crystal  symmetry  functional  remark  volume [Å³ per atom]  experiment
CsLiHgF6  P3m1  PET-MAD-S 1.6 (machine-learned potential)  -  19  -
SrZnO2  Pnma  SevenNet-0+D3(BJ) (machine-learned potential)  -  14  volume = 13.90 Å³/atom (diffraction)
ordered PtSe0.5S0.5  Fmmm  r2SCAN meta-GGA  -  20  -
Cs2KH6N3  Cm  DFT (PBEsol)  -  17  -
AgAlSe2  P-4m2  PET-MAD-S 1.6 (machine-learned potential)  -  25  AgAlSe2 (I-42d): volume = 23.83 Å³/atom (diffraction)
fcc Cu  -  r2SCAN meta-GGA  -  11  volume = 11.81 Å³/atom (diffraction)
CrS  P63/mmc  BLYP  not the ground state; doubtful  17  volume = 14.81 Å³/atom (diffraction)
AuAlSeTe  I212121  r2SCAN meta-GGA  -  27  -